First-principles data

Calculations on cubic Laves phase Os2U with DFT (PBE) yield a volume per atom of 17.8 Å³/atom. As measured, Os2U (Fd-3m) has a volume of 17.68 Å³/atom (diffraction). With r²SCAN with independent particles and HSE06's gap, we obtain for monoclinic BNaO6Si2 (space group C2, No. 5) (gap: HSE06, wavelength: 589, thickness: 500) an independent-particle electronic dielectric constant of 2.32.